Simulation summary

At the G0W0 from r2SCAN level, smithsonite (ZnCO₃) shows a theoretical Eg (G0W0) of 6.98 eV.
According to G0W0 from r2SCAN, Sr₂ZrO₄ in Pbam (atoms: as cut) has a theoretical Eg (G0W0) of 5.74 eV.
According to G0W0 from r2SCAN, Ag(C5H5N)(SCN) in P212121 has a theoretical Eg (G0W0) of 4.71 eV.
At the G0W0 from r2SCAN level, BaZr(BO₃)₂ in R3̄c shows a theoretical Eg (G0W0) of 7.15 eV.
At the G0W0 from r2SCAN level, orthorhombic PrGaO₃ (remark: 4f levels left out) shows a theoretical Eg (G0W0) of 6.08 eV.
At the G0W0 from r2SCAN level, BiInTe in Pnma shows a theoretical Eg (G0W0) of 0.58 eV.
At the G0W0 from r2SCAN level, Hg3BeSe4 in I-42m shows a theoretical Eg (G0W0) of 0.74 eV.
According to G0W0 from r2SCAN, Ge₂As₂Se₅ in P3̄m1 has a theoretical Eg (G0W0) of 0.68 eV.
According to G0W0 from r2SCAN, cubic BaZrO3 in Pm-3m has a theoretical Eg (G0W0) of 5.15 eV. Experiment gives BaZrO3 (Pm-3m) a band gap of 5.1 eV (powder, UV-vis diffuse reflectance).
According to G0W0 from r2SCAN, α-SrAl₂O₄ has a theoretical Eg (G0W0) of 7.39 eV. When it is measured, the optical gap is 6.5 eV (onset of fundamental absorption in VUV spectra).
According to G0W0 from r2SCAN, TlAlF₄ in P4/mbm has a theoretical Eg (G0W0) of 7.31 eV.
According to G0W0 from r2SCAN, MgHgSn2P4 in I-4 has a theoretical Eg (G0W0) of 1.38 eV.